Simulation summary

ordered In0.8Ga0.2N [C2/m, monoclinic] | DFT-HSE06 | volume per atom: 11.9 Å³ per atom
RbGeSbBr6 [P312, trigonal] | SevenNet-l3i5 (machine-learned potential) | volume per atom: 40.1 Å³ per atom
Sc2Cu2S2TeSe [Cm] | DFT-r2SCAN | volume per atom: 20.8 Å³ per atom
BaMg2Au [Cmcm] | vdW-DF3-opt2 | volume per atom: 27.7 Å³ per atom
AlCu [P6/mmm, hexagonal], [1-100] axis strained uniaxially by -2.4% | HSEsol | volume per atom: 14.6 Å³ per atom [experiment: unstrained AlCu (C2/m): volume = 14.03 Å³/atom (diffraction)]
TaSe2 [R-3m, rhombohedral], (0001) in-plane biaxial strain of +2% | optB88-vdW | volume per atom: 23.9 Å³ per atom [experiment: unstrained TaSe2 (P63/mmc): volume = 21.75 Å³/atom (diffraction)]
KS8 [I-4m2] | MS-B86bl | volume per atom: 36.2 Å³ per atom
CoNi4Al5 [P4/mmm, tetragonal] | DFT (LDA) | volume per atom: 11.3 Å³ per atom
Cs2YSbTe4 [P2/m] | PET-OMat-S (machine-learned potential) | volume per atom: 40.5 Å³ per atom
rock-salt GaN [Fm-3m] | DFT-r2SCAN | volume per atom: 9.4 Å³ per atom [experiment: GaN (P63mc): volume = 11.52 Å³/atom (diffraction)]
Na2LiTaS4 [P-42m, tetragonal] | TM | volume per atom: 34.5 Å³ per atom
GaBNP [Pmc21, orthorhombic], [100] axis strained uniaxially by -1.2% | DFT-PBEsol | volume per atom: 11.6 Å³ per atom
ScZrGa [I4mm] | DFT-HSE06 | volume per atom: 20.6 Å³ per atom
RbLiHgF6 [P312] | DFT-HSE06 | volume per atom: 17.7 Å³ per atom
Fr2WOCl5 [I4mm], +3% biaxial strain in the (001) plane | DFT-HSE06 | volume per atom: 34.0 Å³ per atom
BaCaMg2Au4Sn2 [C222] | HSE12s | volume per atom: 24.6 Å³ per atom
SrNbNO2 [I4cm, tetragonal], [110] axis strained uniaxially by +1% | r2SCAN+rVV10 | volume per atom: 13.3 Å³ per atom
CsRbOsO2F4 [Cm, monoclinic], (001) in-plane biaxial strain of -3% | DFT-PBEsol | volume per atom: 17.2 Å³ per atom
Si5C [P3m1, trigonal] | DFT-r2SCAN | volume per atom: 16.8 Å³ per atom
zinc-blende CoN | r2SCAN+rVV10 | volume per atom: 9.3 Å³ per atom
WRu4Al3 [I4/mmm, tetragonal] | DFT-HSE06 | volume per atom: 13.5 Å³ per atom
ordered InSe0.75S0.25 [Pm, monoclinic] | rVV10 | volume per atom: 30.1 Å³ per atom
CsHS [I4/m, tetragonal] | DFT (LDA) | volume per atom: 22.8 Å³ per atom
BaZnIn3 [I4mm, tetragonal] | vdW-DF2 | volume per atom: 32.4 Å³ per atom
CaMgTi2O6 [R3, rhombohedral] | rigid-ion Morse (force field) | volume per atom: 11.5 Å³ per atom
Zr2CSn [R-3m] | DFT-r2SCAN | volume per atom: 18.2 Å³ per atom
LaNi4Ge [Cmmm, orthorhombic] | DFT-HSE06 | volume per atom: 14.5 Å³ per atom
PtIn2 [I4/mcm] | vdW-DF-cx | volume per atom: 20.3 Å³ per atom [experiment: PtIn2 (Fm-3m): volume = 21.37 Å³/atom (diffraction)]
Ta2TiN3 [P63/mmc] | r2SCAN+SOC | volume per atom: 10.4 Å³ per atom
BaAsF [Cmcm, orthorhombic], (001) in-plane biaxial strain of -2% | r2SCAN+SOC | volume per atom: 23.2 Å³ per atom
SrZnC2O6 [R-3, rhombohedral] | DFT-HSE06 | volume per atom: 11.7 Å³ per atom
MgGa2S3Se [P1, triclinic] | DFT-r2SCAN | volume per atom: 23.1 Å³ per atom